We ran r2SCANh on orthorhombic lithium copper selenide (Li5CuSe3) in Imm2, orthorhombic and found that its V/N is 17.2 Å³ per atom. We ran PBE on hexagonal scandium titanium silicide (ScTiSi) in P-62m, hexagonal and found that its V/N is 18.0 Å³ per atom. We ran r2SCAN on tetragonal vanadium manganese antimonide (VMnSb) in P4/nmm, tetragonal and found that its V/N is 17.6 Å³ per atom. When CsOH·4H2O in P1 is calculated with r2SCAN, the V/N is 9.8 Å³ per atom. When hexagonal lithium beryllium germanide (Li9BeGe2) in P6/mmm, hexagonal is calculated with r2SCAN, the V/N is 14.6 Å³ per atom. We ran PBE on hexagonal Sr2InAl3 intermetallic in P6_3/mmc, hexagonal and found that its V/N is 25.3 Å³ per atom. We ran PBE on LuTiO3Cl in C2/m and found that its V/N is 14.8 Å³ per atom. We ran r2SCAN+U on CrBO3 in Pnma and found that its V/N is 9.0 Å³ per atom. Measurements on CrBO3 (R-3c) find a volume of 8.59 Å³/atom (diffraction).